DFT results

orthorhombic AsIn<sub>4</sub>P<sub>2</sub>Sb (space group No. 25) by SevenNet-l3i5 (machine-learned potential) (remark: without LO-TO splitting) -> ω<sub>max</sub>(Γ) 307 1/cm
rock-salt InN, +1.5% equibiaxial strain in (001) by GFN1-xTB (tight binding) -> average volume per atom 15 A^3/atom [experiment: unstrained InN (P63mc): volume 15.39 Å³/atom (diffraction)]
monoclinic AlGaInO<sub>6</sub>Sc (space group No. 8), -1.5% [010] uniaxial strain by LDA (remark: doubtful: it includes the strain energy of another functional's geometry) -> elastic strain energy 0.040 meV per atom
orthorhombic S<sub>2</sub>SnTe<sub>2</sub>W (space group No. 44) by GGA-PBEsol -> N(E) within ~0.4 eV of E<sub>F</sub> 0.452 states/eV per atom